DFT (PBE) predicts that a two-dimensional (2D) nanosheet of AgInI2 (uniaxially strained by +1.6% along a shortest lattice vector, transverse dimensions unchanged) has a strain energy E_s of 0.397 meV atom⁻¹ and a uniaxial stress (tension positive) of 0.188 N/m.
DFT (LDA) predicts that tetragonal BiOCl [P4/nmm] has a mean atomic volume of 18.0 Å3/atom. As measured, it has a volume of 18.49 Å³/atom (293 K, diffraction).
PBE+U gives BaGd2B18 [P4/mmm, #123] a cell parameter a of 4.157 Å and a c-axis lattice parameter of 12.48 Å.
DFT (PBEsol) gives MnIrGa2 [P4/mmm, #123] (under uniaxial strain of +1% in the [100] direction) a c-axis lattice parameter of 6.431 Å, a density of 11.96 g/cm^3, a nearest-neighbor distance averaged over all atoms of 2.596 Å, a shortest Ir nearest-neighbour distance of 2.608 Å, a maximum first-shell bond length around iridium of 3.216 Å and a strain averaged over the two transverse directions of -0.344 %.
SevenNet-0 (machine-learned potential) gives K3LiCr2O8 [P-3m1, #164] a c44 of 8.96 GPa, a ν_VRH of 0.375, a longitudinal wave velocity of the polycrystalline aggregate of 4.037 km s⁻¹, a speed of sound (shear waves, polycrystal) of 1.807 km s⁻¹ and a Debye temperature Θ_D from the average sound velocity of 242.4 K.
GFN1-xTB (tight binding) predicts that Sn3Ge [P-4m2, #115] ((001)-plane biaxial strain: -2.4%, cell clamped out of plane) (remark: without LO-TO splitting) has a highest optical phonon frequency at Γ of 241 cm^-1.
GW (G₀W₀@PBE) gives SnPtS4 [P2/m, #10] (under biaxial strain of -1% in the (100) plane) a computed energy gap of 1.53 eV.
MACE-MPA-0 (machine-learned potential) gives In3GaAs3Bi [Amm2, #38] a heat of formation of -0.12 eV/atom.
HSE06@PBE predicts that 4H-SiC [P6_3mc, #186] has a computed energy gap of 3.19 eV. Measurements on it find a band gap of 3.26 eV (4H polytype).
PET-MAD-S 1.6 (machine-learned potential) predicts that NaAgAs [P6_3/mmc, #194] has a lowest q = 0 optical phonon frequency ν_opt (minus sign if imaginary) of -59.18 cm^-1.
DFT (r2SCAN) predicts that Mn2GaAlSn2 [P4mm, #99] has a mean atomic volume of 18.6 Å3/atom.
MACE-MPA-0 (machine-learned potential) gives NiRhCuAl [F-43m, #216] a bulk modulus K of 165 GPa.
MACE-MPA-0 (machine-learned potential) predicts that SbP4TaO10 [Pc, #7] (under biaxial strain of -1.5% in the (010) plane) has a strain energy E_s of 1.407 meV atom⁻¹ and a mean in-plane stress σ_∥ (positive = tensile) of -0.985 GPa.
DFT (PBEsol) predicts that TiO2(B) [C2/m] (-1% uniaxial strain along [010]) has a mean atomic volume of 11.8 Å3/atom. Experimentally, unstrained TiO2 (P42/mnm) has a volume of 10.39 Å³/atom (300 K, diffraction).
DFT (r2SCAN) gives Cd2MnV2O8 [Cmce, #64] a net magnetic moment μ of 0.38 μ_B/atom.
DFT (PBEsol) gives Pt6AgIn [P4/mmm] (-2% biaxial strain in the (110) plane) a near-Fermi-level density of states (DOS, window half-width ≈ 0.2 eV) of 0.841 states/eV per atom, a strain energy E_s of 10.59 meV atom⁻¹ and a mean in-plane stress σ_∥ (positive = tensile) of -5.191 GPa.
PET-MAD-S 1.6 (machine-learned potential) predicts that a two-dimensional (2D) nanosheet of ZrS2 (uniaxially strained by -1.5% along a shortest lattice vector) (remark: without LO-TO splitting) has a highest optical phonon frequency at Γ of 343 cm^-1.
GFN1-xTB (tight binding) gives W4SSe6Te [Cm, #8] (under biaxial strain of -1.5% in the (100) plane) (remark: doubtful) a m_h* (harmonic average over directions) of 1.130 m₀.
PBE+U gives RbPdFeF5 [Imma, #74] a mean atomic volume of 16.7 Å3/atom.
DFT (PBE) predicts that Hf2CN [P4/mmm] (-2.4% biaxial strain in the (001) plane, other dimensions held) (remark: without LO-TO splitting) has a highest optical phonon frequency at Γ of 599 cm^-1.
DFT (PBEsol) gives Ni a bulk modulus K of 228 GPa. As measured, it has a bulk modulus of 186 GPa (300 K).
rVV10 predicts that HgSbS2 [R-3m, #166] (remark: doubtful: it includes the strain energy of another functional's geometry) has a heat of formation of -0.19 eV/atom.
DFT (PBEsol) gives a two-dimensional (2D) nanosheet of Ti2N2FBr (remark: doubtful) a lowest q = 0 optical phonon frequency ν_opt (minus sign if imaginary) of -132.9 cm^-1.
AM05 predicts that CoAgSnSb [Pmn21] has a near-Fermi-level density of states (DOS, window half-width ≈ 0.2 eV) of 0.663 states/eV per atom, a spin polarization around the Fermi energy of -17.35 % and a largest atomic spin magnetic moment of 0.307 Bohr magnetons.
PET-OMat-S (machine-learned potential) gives CoNiCuAl3 [P4mm] a lowest q = 0 optical phonon frequency ν_opt (minus sign if imaginary) of 126.8 cm^-1.
DFT (r2SCAN) gives LaTe [Fm-3m, #225] (using the LaSe cell parameters) a c44 of 1.83 GPa and a ν_VRH of 0.386.
PET-MAD-S 1.6 (machine-learned potential) predicts that TaNbC2 [R-3m, #166] has a mean atomic volume of 11.2 Å3/atom.
PBEsol+D3 predicts that CdInAlO4 [R3m] (+1% uniaxial strain along [11-20]) (remark: doubtful: the differences between the cells may be largely numerical noise or rounding) has a m_h* (harmonic average over directions) of 2.716 m₀.
DFT (r2SCAN) predicts that NaAgO [R3m, #160] (remark: doubtful: it relaxed to a cell whose proportions differ from the given one's by over 8%) has a mean atomic volume of 15.0 Å3/atom. When NaAgO (I-4m2) is measured, the volume is 17.37 Å³/atom (diffraction).
DFT (PBEsol) predicts that Zn2SeTe [P3m1, #156] has a c33 of 110.6 GPa, a c44 of 20.86 GPa, a ν_VRH of 0.305, a longitudinal wave velocity of the polycrystalline aggregate of 4.014 km s⁻¹, a speed of sound (shear waves, polycrystal) of 2.126 km s⁻¹ and a Debye temperature Θ_D from the average sound velocity of 241.4 K.
DFT (PBE) predicts that GeSi2N4 [Pm, #6] (under biaxial strain of -2% in the (001) plane) has a mean in-plane stress σ_∥ (positive = tensile) of -8.691 GPa.
TPSS gives CaMn2PAs [I4mm, #107] a net magnetic moment μ of 0.66 μ_B/atom.